Calculated properties

With r2SCAN, we obtain for Li₃Ag₂AuF₆ (space group No. 12) an E_f of -2.11 eV per atom.
With PBEsol, we obtain for Ge₃C (space group No. 166) (+2.4% (0001) biaxial strain, out-of-plane dimension fixed) a density of states within about 0.2 eV of the Fermi energy of 0.093 states/eV per atom, a strain-induced change in total energy of 12.87 meV/atom and a direction-averaged in-plane stress σip (positive for tension) of 4.781 GPa.
With PBEsol, we obtain for Lu10PN (space group P2/m) (remark: without LO-TO splitting) a top zone-centre optical mode of 427 cm-1.
With PET-OMAD-S (machine-learned potential), we obtain for BaCaIn₂N₂ (space group No. 74) (cell parameters taken from BaSrIn₂N₂) (remark: without LO-TO splitting) a top zone-centre optical mode of 573 cm-1.
With r2SCAN, we obtain for IrAl₂ (space group No. 71) an E_f of -0.83 eV per atom.
With PBEsol, we obtain for Sc₂NiAs (space group No. 38) a lowest optical phonon frequency at Γ (imaginary shown as negative) of 131.9 cm-1.
With r2SCAN, we obtain for Au₂TeS₃ (space group No. 9) an isotropic aggregate VS of 0.976 km/s and a Debye temperature from elastic constants of 110.4 K.
Calculations on delafossite LaCuO₂ (uniaxial strain ∥ [11-20]: +1%) with MACE-MPA-0 (machine-learned potential) yield an average volume per atom of 18.5 Å3/atom. Measurements on unstrained LaCuO2 (R-3m) find a volume of 18.10 Å³/atom (diffraction).
With HSE06, we obtain for Ba₆Bi₃IBr₂ (space group No. 12) (remark: doubtful) a conduction-band effective mass of 0.41 m_0.
With MACE-MPA-0 (machine-learned potential), we obtain for SrEuIr₄Ge₄ (space group No. 65) a Voigt–Reuss–Hill shear modulus of 54.96 GPa, a Hill-averaged Young's modulus of 137.4 GPa, a νH of 0.250, a longitudinal wave velocity of the polycrystalline aggregate of 3.841 km/s, an isotropic aggregate VS of 2.218 km/s and a Debye temperature from elastic constants of 273.3 K.
Calculations on BeCu2BrCl3 (space group Cm) (-2.4% biaxial strain in the (010) plane, other dimensions held) with GLLB-SC yield a theoretical minimum vertical band gap of 4.581 eV.
With HSE06+D3, we obtain for Bi₂STeCl₂ (space group No. 156) (uniaxial strain ∥ [0001]: +2%) a theoretical minimum vertical band gap of 1.684 eV.
Calculations on Ti2NbSi2 (space group P4/mbm) (-3% uniaxial strain along [110]) with HSE06 (remark: without LO-TO splitting) yield a top zone-centre optical mode of 508 cm-1.
With TM, we obtain for MoTiAl₂ (space group No. 123) a theoretical VBM–CBM gap of 0.00 eV.
Calculations on Nb₃Ru₄Al (space group No. 139) with r2SCAN yield an E_f of -0.49 eV per atom.
Calculations on Zr₂MoAu (space group No. 225) with HISS yield an average volume per atom of 18.9 Å3/atom.
Calculations on La4Se3SAt4 (space group Cm) with HISS yield a theoretical VBM–CBM gap of 3.25 eV.
Calculations on InWO₄ (space group No. 65) with PBEsol yield a density of states within about 0.2 eV of the Fermi energy of 0.216 states/eV per atom, a Voigt–Reuss–Hill shear modulus of 79.39 GPa, a Hill-averaged Young's modulus of 210.3 GPa, a νH of 0.325, a longitudinal wave velocity of the polycrystalline aggregate of 6.069 km/s and an isotropic aggregate VS of 3.093 km/s.
Calculations on CaHfO3 (space group R-3) with LDA+U yield an average volume per atom of 12.9 Å3/atom.
With PBEsol, we obtain for Cu₂In₂Te₃S (space group No. 5) an E_f of -0.28 eV per atom.
With PBEsol, we obtain for ScInN (space group R-3m) a product of resistivity and electron mean free path in the ab plane of 14.37 10⁻¹⁶ Ω m², a ρλ product along [001] of 23.49 10⁻¹⁶ Ω m², a νH of 0.397, a longitudinal wave velocity of the polycrystalline aggregate of 3.803 km/s, an isotropic aggregate VS of 1.572 km/s and a Debye temperature from elastic constants of 199.3 K.
Calculations on MgGeP₂ (space group No. 122) (uniaxial strain ∥ [001]: +1.6%) with PBEsol yield a strain-induced change in total energy of 0.658 meV/atom and a tension-positive uniaxial stress of 0.618 GPa.
Calculations on AuGaSe₂ (space group No. 84) (+2% (110) biaxial strain, out-of-plane dimension fixed) with HSE06 yield a theoretical VBM–CBM gap of 3.33 eV.
Calculations on CsKScBiTe4 (space group P2/m) with r2SCAN yield a theoretical VBM–CBM gap of 1.73 eV.